Calculated properties

formula & symmetry & case & method & result & experimental value \\
\hline
Zr8CN7 & P4/mmm & neutral N vacancy (site 3 of 4), 32-atom cell, from the pure elements & PET-MAD-S 1.6 (machine-learned potential) & energy of formation 3.26 eV & - \\
Ti-Ta-Cr compound TiTaCr$_4$ & F-43m & neutral $\mathrm{V_{Cr}}$, 24-atom cell, from the pure elements & PET-OMat-S (machine-learned potential) & energy of formation 3.01 eV & - \\
scandium ruthenium silicide (Sc$_3$Ru$_4$Si) & P4/mmm & neutral $\mathrm{V_{Sc}}$ (14-fold site), 32-atom cell, from the pure elements & DFT (r2SCAN) & energy of formation 4.73 eV & - \\
beta-gallium(III) selenide & Cc & - & DD-PBE0 & computed largest E$_g$ near the Fermi energy 2.018 eV; computed energy gap between occupied and unoccupied states 2.018 eV & band gap 2.28 eV (optical absorption edge) \\
Sc-Rh-Cu compound Sc$_3$Rh$_4$Cu & R-3m & neutral $\mathrm{Sc_{Rh}}$ (14-fold site), 32-atom cell & r²SCAN+SOC & D(E) averaged from about 0.4 eV below to about 0.4 eV above E$_F$ 0.410 states/eV per atom & - \\
Zr-Au-Cu compound ZrAuCu & P-6m2 & (11-20)-oriented surface, 11.2 Å film & r²SCAN+SOC & computed band gap 0.00 eV & - \\
K$_2$PbSSe & P2$_1$/m & (010)-oriented surface, 4.3 Å film & DFT-PBEsol & surface energy 0.18 J/m^2 & - \\
zirconium titanium oxide (ZrTi$_2$O$_6$) & C2 & neutral $\mathrm{V_{Zr}}$, 36-atom cell & MS-B86bl & total spin magnetic moment of the cell 2 μB; largest local magnetic moment (spin contribution) 0.420 μB & - \\
YZnPS & - & $\mathrm{As_{S}}$ in a sheet, 1 in 8 & hybrid DFT (HSE06) & computed largest E$_g$ near the Fermi energy 0.724 eV; computed energy gap between occupied and unoccupied states 0.711 eV; total spin magnetic moment of the cell 1 μB; largest local magnetic moment (spin contribution) 0.495 μB & - \\
silver indium selenide & Pna2$_1$ & (100)-oriented surface, 7.3 Å film & DFT (r2SCAN) & IP 5.99 eV & - \\
In$_4$AlP$_2$Sb$_3$ & Imm2 & (010)-oriented surface, 8.8 Å film & DFT (r2SCAN) & EA 4.01 eV & - \\
Ge$_3$Si & P2$_1$/m & (100)-oriented surface, 13.7 Å film, hydrogen-capped & HSEsol & computed band gap 1.26 eV & - \\